First-principles data

Ba2ZnH6 in I4/mmm; r2SCAN; m_h* (harmonic average over directions): 0.357 mₑ
Ga4 O8 Sn1 in C2/m, no. 12; PBE; volume per atom: 12 Å^3/atom
In1 Na1 Te2 in I4/mcm, no. 140, at a pressure of 1 GPa; PBEsol; volume per atom: 29 Å^3/atom [observed: In1 Na1 Te2 (I4/mcm) at ambient pressure: volume = 31.53 Å³/atom (diffraction)]
Mg1 S1 Se2 Zn2 in P-3m1, no. 164; r²SCANh; calculated minimum direct energy gap: 1.815 eV
GaAl5As6 in Cm, -2% uniaxial strain along [100]; LDA; calculated minimum direct energy gap: 1.017 eV
Al8 Au4 Y1 in I4/mmm, no. 139; PBE; volume per atom: 18 Å^3/atom
In3GaO6 in R3, -0.8% biaxial strain in the (10-10) plane; CHGNet 0.3.0 (machine-learned potential); energy difference ΔE with respect to the unstrained lattice: 0.856 meV atom⁻¹; average of the two in-plane principal stresses (tension taken as positive): -1.421 GPa
Ni-diopside (CaNiSi2O6); PBE; unit-cell edge length a: 9.884 Å; length of lattice vector b: 8.991 Å; c: 5.296 Å; density: 3.690 g/cm^3; mean nearest-neighbour distance: 1.745 Å; angle between the a and c axes of the conventional cell: 106.3 ° [observed: a = 9.734, b = 8.891, c = 5.228 Å (single crystal, single-crystal X-ray diffraction, on the paper's own axes)]
β-quartz GeO2 in P6222; PBEsol (remark: doubtful); density: 3.526 g/cm^3; mean nearest-neighbour distance: 1.736 Å; c: 5.897 Å; minimum Ge–neighbor distance d_min: 1.736 Å [observed: GeO2 (argutite, P42/mnm): density = 6.28 g/cm³ (from X-ray cell)]
Ti5Al2C3 in R-3m, -1.5% biaxial strain in the (0001) plane; r2SCAN; volume per atom: 13 Å^3/atom
Al2 Ga1 In3 N6 in P3m1, no. 156, [11-20] axis strained uniaxially by +1.6%; PBE; mean transverse normal strain: -0.430 %
Ga3 Sb1 Te6 in R3m, no. 160; rev-vdW-DF2; enthalpy of formation: -0.2 eV per atom
ordered W0.5Mo0.5O2 in P-42_1m, no. 113; PBEsol; volume per atom: 11 Å^3/atom
TiSi2O6 in C2; PBE; volume per atom: 15 Å^3/atom
Cu1 Fe1 Si2 in Pmn2_1, no. 31, at a pressure of 6 GPa; PBE; density of electronic states g(E) within roughly 0.2 eV on either side of the Fermi level: 0.563 states/eV per atom
ordered ScIn0.5Ga0.5O3 in Cm, no. 8; r2SCAN (remark: doubtful: it includes the strain energy of another functional's geometry); enthalpy of formation: -2.8 eV per atom
Al1 As3 Ga5 P3 in Cm, no. 8, +2% strain along [100], no Poisson relaxation; PBEsol; conduction-band effective mass: 0.08 mₑ
Ga1 Li1 O2 in P4mm, no. 99; HSEsol; calculated energy band gap: 1.6 eV [observed: Ga1 Li1 O2 (orthorhombic, Pna21): band gap = 5.6 eV]
w-InN, +3% strain along [0001], no Poisson relaxation; PBE (remark: without LO-TO splitting); highest Γ-point phonon frequency: 514 1/cm [observed: InN (F-43m): highest zone-centre phonon = 457 cm⁻¹ (film, Raman scattering)]
ordered Ge1.5Si1.5N4 in C2, no. 5; PBEsol (remark: doubtful); m_h* (harmonic average over directions): 1.450 mₑ
Co1 S4 V1 in Cmmm, no. 65; PW91; density of electronic states g(E) within roughly 0.2 eV on either side of the Fermi level: 0.739 states/eV per atom
fluorite-type SiO2; PBEsol+D3(BJ) (remark: doubtful: it includes the strain energy of another functional's geometry); energy relative to the P1 phase: 950.1 meV atom⁻¹
As1 B1 In2 Sb2 in Imm2, no. 44; PBEsol; enthalpy of formation: 0.2 eV per atom
Au3 Sb4 Y3 in I-43d, no. 220, (001)-plane biaxial strain: +2.4%, cell clamped out of plane; HSE06@PBE; calculated energy band gap: 0.9 eV
Y3Sc4N7 in Cm, -3% biaxial strain in the (001) plane; PBE; volume per atom: 12 Å^3/atom
Mn4 Pd1 Pt1 in R-3m, no. 166; RPBE (remark: not the ground state; doubtful: it includes the strain energy of another functional's geometry); enthalpy of formation: 0.2 eV per atom
TiTa2Nb3N6 in P3m1, +0.8% biaxial strain in the (0001) plane; PET-MAD-S 1.6 (machine-learned potential); volume per atom: 11 Å^3/atom
ordered In0.2Al0.8P0.5Sb0.5 in Cm, no. 8, +4.5% strain along [010], no Poisson relaxation; r2SCAN; m_h* (harmonic average over directions): 0.348 mₑ; energy difference ΔE with respect to the unstrained lattice: 18.46 meV atom⁻¹; σ (uniaxial, tension positive): 4.936 GPa
Ge2SSe, sheet, +2% uniaxial strain along a shortest lattice vector; LDA; energy difference ΔE with respect to the unstrained lattice: 1.735 meV atom⁻¹; 2D uniaxial stress σ (positive in tension): 0.741 N/m
ordered Si0.25Ge0.75 in P-6m2, no. 187; HSE06; calculated energy band gap: 0.8 eV
tetragonal SrTiO3; LDA; calculated energy band gap: 1.8 eV [observed: band gap = 3.22 eV (perovskite, single crystal, 8 K, photoluminescence)]
ordered Cd0.25Mg0.5Zn0.25S0.75Se0.25 in Cm, no. 8, -2.4% biaxial strain parallel to (001); r2SCAN; unit-cell edge length a: 7.911 Å; length of lattice vector b: 7.902 Å; c: 5.859 Å; density: 3.641 g/cm^3; mean nearest-neighbour distance: 2.408 Å; d_min(S–first shell): 2.353 Å